Calculated properties

Rb₂HfBr₆ (space group No. 225) by mBEEF → mean atomic volume 35.7 Å³/atom
In₂SiGeO₇ (space group No. 74) by MACE-MPA-0 (machine-learned potential) → mean atomic volume 10.4 Å³/atom
TiZrGe₂Si₂ (space group No. 22) by DFT-PBEsol → mean atomic volume 15.8 Å³/atom
Zn₂STe (space group No. 156) by CHGNet 0.3.0 (machine-learned potential) → mean atomic volume 24.8 Å³/atom
Ta₃Cr (space group No. 123) by r²SCAN+SOC → mean atomic volume 16.4 Å³/atom
Al3PAs2 (space group P3m1), -1% uniaxial strain along [1-100] by DFT-PBEsol → mean atomic volume 22.0 Å³/atom
Hg2Zn2S3Te (space group P3m1) by mBEEF → mean atomic volume 25.0 Å³/atom
BePb3STe3 (space group R3m) by hybrid DFT (HSE06) → mean atomic volume 34.2 Å³/atom
Mg₃HgTe₄ (space group No. 215), uniaxial strain ε = +1.5% along [001] by hybrid DFT (HSE06) → mean atomic volume 34.2 Å³/atom
Na₂TeO₄ (sodium tellurate(VI)) (space group No. 139) by PET-OMat-S (machine-learned potential) → mean atomic volume 13.5 Å³/atom; vs measured: Na2TeO4 (Pbcn): volume 13.22 Å³/atom (diffraction)
Co₂NbSi₂ (space group No. 139) by DFT (LDA) → mean atomic volume 12.3 Å³/atom
B2 VRu (space group No. 221), uniaxial strain ε = +4.5% along [111] by DFT (LDA) → mean atomic volume 13.0 Å³/atom; vs measured: unstrained VRu (Pm-3m): volume 13.50 Å³/atom (diffraction)
VNi6Sn (space group P4/mmm) by DFT (r2SCAN) → mean atomic volume 11.7 Å³/atom
GaAlN₂ (space group No. 123), uniaxial strain ε = -1.5% along [100] by PET-MAD-S 1.6+D3(BJ) (machine-learned potential) → mean atomic volume 8.6 Å³/atom
Rb₂SrIn (space group No. 123) by DFT (r2SCAN) → mean atomic volume 57.0 Å³/atom
CsK₃H₄ (space group No. 139), +2.4% isotropic strain within the (001) plane by PET-OMat-S+D3(BJ) (machine-learned potential) → mean atomic volume 25.6 Å³/atom
SrCu2O2 (space group I41/amd), +0.8% uniaxial strain along [110] by DFT (LDA) → mean atomic volume 13.7 Å³/atom
Pt4CuAl3 (space group P4/mmm) by DFT-PBEsol → mean atomic volume 14.0 Å³/atom
ZnCd₃S₂Te₂ (space group No. 8) by vdW-DF3-opt1 → mean atomic volume 27.5 Å³/atom
anti-CdI2-type dititanium monoxide, uniaxial strain ε = +1% along [1-100] by hybrid DFT (HSE06) → mean atomic volume 12.0 Å³/atom
HfTiSi₂S₈ (space group No. 119), uniaxial strain ε = -0.75% along [100] by PET-MAD-S 1.6 (machine-learned potential) → mean atomic volume 20.2 Å³/atom
YVOSe₂ (space group No. 12), external pressure of 5 GPa by HISS → mean atomic volume 17.1 Å³/atom
ZrNiP (space group P63/mmc) by hybrid DFT (HSE06) → mean atomic volume 14.6 Å³/atom
SiC (carborundum) (space group No. 156), uniaxial strain ε = -3% along [11-20] by HISS → mean atomic volume 9.9 Å³/atom; vs measured: unstrained SiC (R3m): volume 10.35 Å³/atom (diffraction)